With HSE06@PBE, we obtain for BaSrZr2O6 [P4/mmm] (at 3 GPa) a theoretical band gap Eg of 5.2 eV.
Calculations on In3GaTe4 [P3m1] with PBE+D3(BJ) (remark: doubtful: the gap is so narrow that the bands may be crossed or inverted) yield a theoretical band gap Eg of 0.1 eV.
With DFT (LDA), we obtain for Ta2CSi [Pmm2] a theoretical band gap Eg of 0.0 eV.
With HSE06@PBE, we obtain for rutile-type SiO2 (-2.4% axial strain in the [110] direction) a theoretical band gap Eg of 7.7 eV. Measurements on unstrained SiO2 (P42/mnm) find an optical gap of 8.75 eV (single crystal, 290 K, optical absorption threshold).
Calculations on BiSb3Te6 [R3m] (+3% biaxial strain parallel to (010)) with r2SCAN+D4 (remark: doubtful: so small a gap may close between the k-points) yield a theoretical band gap Eg of 0.1 eV. Experiment gives unstrained BiSb3Te6 (alloy, R-3m) a band gap of 0.17 eV (FTIR absorption edge).
With revPBE, we obtain for B2CS [R3m] (+2.4% biaxial strain parallel to (11-20)) a theoretical band gap Eg of 0.9 eV.
With PBE0@PBE, we obtain for BaTe [Fm-3m] (on the lattice of BaSe) a theoretical band gap Eg of 2.5 eV.
Calculations on La7Rh3 [P63mc] (using the La7Ni3 cell parameters) with DFT (LDA) yield a theoretical band gap Eg of 0.0 eV. In experiments on unstrained La7Rh3 (D10_2, P63mc), the band gap is 0 eV (a metal, no gap).